Task: estimate the DFT-PBEsol result for cubic Ag2Co (space group Fm-3m).
Answer: heat of formation 0.78 eV per atom

Task: estimate the PET-MAD-S 1.6+D3(BJ) (machine-learned potential) result for monoclinic ordered Hf0.25Ti0.75O2 (space group Cm) (biaxially strained by -3.6% in the (001) plane).
Answer: strain energy 35.13 meV/atom and average in-plane normal stress (+ tensile, − compressive) -12.26 GPa

Task: estimate the PBE+U result for orthorhombic CrMnAg2F7 (space group Imma).
Answer: heat of formation -2.38 eV per atom

Q: What does DFT (LDA) give for cubic ordered Al0.75In0.25N (space group Pm-3m)?
A: The heat of formation is -0.94 eV per atom.

Q: What does SevenNet-0 (machine-learned potential) give for RuCo2Cu (space group C2/m) (remark: not the ground state; without LO-TO splitting)?
A: The highest Γ-point phonon frequency is 248 cm-1.

Q: What does PBE+D3(BJ) give for hexagonal MoSbF (space group P-6m2)?
A: The calculated bandgap energy is 0.00 eV.

Task: estimate the PBE+U result for monoclinic Ni10Sr3O17 (space group C2/m).
Answer: calculated E_CBM − E_VBM over the mesh k-points only (may exceed the true Eg, taken as 0 if below 0.1 eV) 0.00 eV

Task: estimate the optB86b-vdW result for trigonal Cu2Ru4Ta3Ti3 (space group P-3m1) (biaxially strained by +2.4% in the (0001) plane) (remark: doubtful: the average over energy may be far from the value at the Fermi level itself, and can even change the other way).
Answer: density of states N(E) averaged over approximately EF ± 0.4 eV 0.660 states/eV per atom

Task: estimate the r²SCAN+rVV10 result for orthorhombic SbSI (space group Pnma) (+3% [010]/[100] shear strain).
Answer: hole effective mass (harmonic mean over directions) 0.491 m0

Task: estimate the MACE-MPA-0 (machine-learned potential) result for tetragonal NiPtCo2Fe2 (space group P4/mmm).
Answer: V/N 12.2 Å^3/atom

Q: What does DFT-PBEsol give for hexagonal Li6CS (space group P-6m2) (biaxially strained by -1.5% in the (0001) plane) (remark: doubtful)?
A: The a-axis lattice constant is 3.911 Å, the c is 7.186 Å, the average nearest-neighbor distance is 2.154 Å, the minimum first-shell coordination distance d_min of C is 2.083 Å and the longest center-to-vertex distance in the C coordination polyhedron is 2.491 Å.

Q: What does TPSS give for cubic SrRuO3 (space group Pm-3m) (remark: not the ground state)?
A: The density of states N(E) averaged over approximately EF ± 0.2 eV is 0.316 states/eV per atom, the spin polarisation of the electronic states near the Fermi level is -33.90 % and the maximum local spin moment is 1.423 μ_B.
Experimentally, SrRuO3 (perovskite, Pnma) has an ordered moment of 1.4 μB (for Ru, neutron diffraction).

Task: estimate the revPBE result for rhombohedral Ga2InYO6 (space group R32) (remark: doubtful: it includes the strain energy of another functional's geometry).
Answer: heat of formation -1.90 eV per atom

Q: What does DFT-r2SCAN give for cubic Mn2MgSe4 (space group Fd-3m) (FM state) (remark: doubtful)?
A: The density of states N(E) averaged over approximately EF ± 0.4 eV is 0.363 states/eV per atom and the spin polarisation of the electronic states near the Fermi level is 84.16 %.

Task: estimate the DFT (LDA) result for Ba2ZnTeO6 (space group Fm-3m).
Answer: V/N 12.9 Å^3/atom

Q: What does SevenNet-0 (machine-learned potential) give for diamond cubic Si (space group Fd-3m)?
A: The V/N is 20.4 Å^3/atom.
Experiment gives Si (Fd-3m) a volume of 20.02 Å³/atom (diffraction).

Task: estimate the LAK result for monoclinic Al4Ni2NbTa (space group Cm) (P = 10 GPa).
Answer: density of states N(E) averaged over approximately EF ± 0.2 eV 0.702 states/eV per atom

Task: estimate the DFT-PBEsol result for orthorhombic NbBiSr2O6 (space group Pmm2).
Answer: V/N 16.6 Å^3/atom

Task: estimate the SevenNet-0 (machine-learned potential) result for orthorhombic W2Ta (space group Fmmm) (biaxially strained by +1.5% in the (001) plane) (remark: without LO-TO splitting).
Answer: highest Γ-point phonon frequency 177 cm-1

Task: estimate the DFT-PBEsol result for orthorhombic Zr2HfSn3O9 (space group Cmmm) (remark: doubtful).
Answer: average electron effective mass 0.34 m0

Task: estimate the DFT-PBE result for Al6PAs3Sb2 (space group P3m1) (at 4 GPa).
Answer: a-axis lattice constant 4.049 Å, c 20.07 Å, density 3.852 g/cc, average nearest-neighbor distance 2.452 Å, minimum first-shell coordination distance d_min of Al 2.354 Å and longest center-to-vertex distance in the Al coordination polyhedron 2.636 Å

Task: estimate the DFT (LDA) result for tetragonal ZnBaAsF (space group P4/nmm).
Answer: V/N 19.9 Å^3/atom

Task: estimate the PBE+U result for Mg2Mn2Ta2O9 (space group P-3c1).
Answer: heat of formation -2.98 eV per atom

Task: estimate the Stillinger-Weber (force field) result for a 2D form of WS2 (+4.5% uniaxial strain along the shortest lattice vector, other dimensions fixed).
Answer: lowest Γ-point phonon frequency excluding acoustic modes (imaginary reported as negative) 273.5 cm-1